Simulation summary

Q: What does r²SCAN+D3(BJ) give for Cd substituting for In (next to 1 In and 3 Se) in In2TeSe (P63mc) (1 in 16) (remark: doubtful: the moment doesn't fit the electron count, so bands are partly filled on this k-mesh)?
A: The net spin moment of the cell is 0.556 μB and the largest spin moment on one atom is 0.031 μB.

Q: What does RPBE give for substitutional S on the I site (S_I) (8-fold site) in I₂Li₄PbSe₂ (No. 123) (25% S)?
A: The net spin moment of the cell is 1 μB and the largest spin moment on one atom is 0.119 μB.

Task: estimate the DFT-PBE result for the (112̄0) surface plane of ordered Mg₀.₅Cd₀.₅Se₀.₇₅Te₀.₂₅ (No. 156) (6.6 Å film).
Answer: mean distance to the nearest neighbour 2.604 Å, distance between the film's outermost nuclei 5.014 Å and shortest distance between two atoms 2.505 Å

Task: estimate the DFT-PBE result for the (112̄0) surface plane of ordered GaP₀.₅Sb₀.₅ (No. 160) (8.3 Å film).
Answer: electron affinity 3.93 eV

Task: estimate the PW91 result for the (101̄0) surface plane of w-boron nitride (No. 186) (4.4 Å film).
Answer: ionization potential 5.86 eV

Task: estimate the MACE-MPA-0 (machine-learned potential) result for Na2PtH4 (I4/mmm).
Answer: energy of formation -0.44 eV per atom

Task: estimate the rVV10 result for a neutral Mo-on-S antisite (next to 2 Mo and 1 W) in TaWMo2S8 (Pmm2) (24-atom cell, from the pure elements).
Answer: defect formation energy 4.29 eV

Task: estimate the PET-MAD-S 1.6 (machine-learned potential) result for the (110) surface plane of bcc radium (14.3 Å film).
Answer: surface energy 0.23 J/m²

Task: estimate the revPBE+D3(BJ) result for a neutral Si-on-C antisite (Si_C) in CGeSi₂ (No. 115) (32-atom cell).
Answer: density of states within about 0.4 eV of the Fermi level 0.154 states/eV per atom

Task: estimate the DFT-PBEsol result for Ga₂Li₃ (No. 166).
Answer: volume 15.0 Å³ per atom
When Ga2Li3 (R-3m) is measured, the volume is 15.30 Å³/atom (diffraction).

Q: What does optB88-vdW give for a neutral Bi monovacancy (V_Bi) (site 2 of 5) in Bi₅SbTe₆ (No. 156) (36-atom cell)?
A: The calculated widest gap near the Fermi level is 0.238 eV and the calculated gap between filled and empty levels is 0.000 eV.

Task: estimate the DFT-PBEsol result for the (10-10) surface of HfN (P63/mmc) (8.1 Å film).
Answer: surface energy 2.44 J/m²